Pb3Zn2SeTe4 (R3m); HSE06 hybrid DFT; DOS within ~0.2 eV of EF 0.041 states/eV per atom
Ir6NiRu (Cmmm); OFR2 (remark: doubtful: the average over energy may be far from the value at the Fermi level itself, and can even change the other way); DOS within ~0.2 eV of EF 1.132 states/eV per atom
P (I4/mmm); rev-vdW-DF2; DOS within ~0.2 eV of EF 0.607 states/eV per atom
Nb3MoAl2B2 (P3m1); HISS; DOS within ~0.2 eV of EF 0.305 states/eV per atom
Ru8W (I4/mmm), +3% shear strain between [001] and [110]; r2SCAN+D3(BJ)+SOC; DOS within ~0.2 eV of EF 1.046 states/eV per atom
Co3Fe3MnPt (P4mm), -2% biaxial strain in the (001) plane; DFT (PBEsol) (remark: not the ground state); DOS within ~0.2 eV of EF 1.157 states/eV per atom; spin polarization near the Fermi level 7.27 %; maximum spin magnetic moment on a single atom 2.879 μ_B; element-resolved orbital moment for the most magnetic element 0.095 μ_B; energy relative to the unstrained structure 8.073 meV atom⁻¹; average in-plane stress (tensile positive) -5.849 GPa
Co6FeNi (Cmmm); DFT-LDA; DOS within ~0.2 eV of EF 1.221 states/eV per atom; spin polarization near the Fermi level -58.13 %; maximum spin magnetic moment on a single atom 2.421 μ_B
Hf2Ir3Ni4 (C2/m); DFT-LDA; DOS within ~0.2 eV of EF 0.916 states/eV per atom
Hf6RhRu (I4/mmm); BLYP; DOS within ~0.2 eV of EF 1.136 states/eV per atom
Mn3Sn (P63/mmc), at 4 GPa; DFT (PBEsol); DOS within ~0.2 eV of EF 1.112 states/eV per atom; spin polarization near the Fermi level 29.96 %; maximum spin magnetic moment on a single atom 1.619 μ_B; MCA energy (positive for easy-axis anisotropy) -0.094 meV atom⁻¹; Ku -1.160 MJ/m³; element-resolved orbital moment for the most magnetic element 0.019 μ_B; vs lab value: Mn3Sn (P63/mmc) at ambient pressure: ordered moment 3 μB (for Mn, by neutron diffraction)
Fe6Ni2PdPt (P4mm); DFT (PBEsol); DOS within ~0.2 eV of EF 0.802 states/eV per atom; spin polarization near the Fermi level -44.28 %; G_VRH 84.23 GPa; Young's modulus E in the Hill approximation 222.1 GPa; C11 343.6 GPa; C12 98.69 GPa
Co2MnNi4Pt (Fmm2); r2SCAN meta-GGA; DOS within ~0.2 eV of EF 0.665 states/eV per atom; spin polarization near the Fermi level -54.56 %; maximum spin magnetic moment on a single atom 3.692 μ_B